{"compound": "MgCaTe2", "space_group": "P4/mmm", "method": "DFT (PBEsol)", "remark": "without LO-TO splitting", "highest-frequency Γ mode without LO–TO splitting [cm⁻¹]": 200}
{"compound": "Ca₂RhN₂", "space_group": "I4/mmm", "method": "r2SCAN meta-GGA", "electronic DOS in a window of about ±0.2 eV centered on the Fermi energy [states/eV per atom]": 0.676, "direction-averaged Drude plasma frequency [eV]": 2.992, "ωp (basal plane) [eV]": 2.615, "bare c-axis plasma frequency ωp,c [eV]": 3.630, "(ρλ)_avg over directions [10⁻¹⁶ Ω m²]": 16.68, "bulk resistivity × MFP, basal plane [10⁻¹⁶ Ω m²]": 20.86}
{"compound": "cubic perovskite BaMoO₃", "system": "under uniaxial strain of -2% in the [111] direction", "method": "DFT (PBEsol)", "theoretical band gap [eV]": 0.0}
{"compound": "ordered Ti₁.₅Hf₀.₅Cu", "space_group": "P4/mmm", "method": "DFT (PBEsol)", "polycrystalline transverse sound velocity [km s⁻¹]": 2.476, "ΘD (elastic) [K]": 330.5}
{"compound": "tetrataenite (NiFe)", "system": "under uniaxial strain of -3% in the [100] direction", "method": "DFT (PBEsol)", "remark": "doubtful", "ΔE vs. the undeformed cell [meV/atom]": 9.902}
{"compound": "InGa₂Al₃As₆", "space_group": "P3m1", "system": "ε_biax = +4.5% in the (0001) plane", "method": "HSE06 hybrid DFT", "remark": "without LO-TO splitting", "highest-frequency Γ mode without LO–TO splitting [cm⁻¹]": 370}
{"compound": "beta-Ga2Se3", "space_group": "Cc", "system": "+1.6% biaxial strain in the (001) plane, other dimensions held", "method": "DD-r²SCANH", "theoretical lowest direct bandgap [eV]": 2.390, "experimental value": "unstrained Ga2Se3 (Cc): band gap = 2.28 eV (optical absorption edge)"}
{"compound": "La₂YTi", "space_group": "Pmmm", "method": "DFT (PBEsol)", "volume [Å3/atom]": 28}
{"compound": "ZnSnP₂ (zinc tin phosphide)", "space_group": "P4̄m2", "system": "ε_biax = -2% in the (001) plane", "method": "MACE-MPA-0 (machine-learned potential)", "volume [Å3/atom]": 23}
{"compound": "Au₂ZnSiS₄", "space_group": "I4̄2m", "method": "r²SCAN+SOC", "remark": "doubtful", "hole conductivity effective mass (directional harmonic mean) [mₑ]": 0.331}
{"compound": "Rh₂ZnGe", "space_group": "P4/mmm", "method": "HSE06 hybrid DFT", "heat of formation [eV per atom]": -0.7}
{"compound": "RbBrF2", "space_group": "R-3m", "system": "-1.5% biaxial strain in the (0001) plane", "method": "HSE06 hybrid DFT", "theoretical band gap [eV]": 4.6}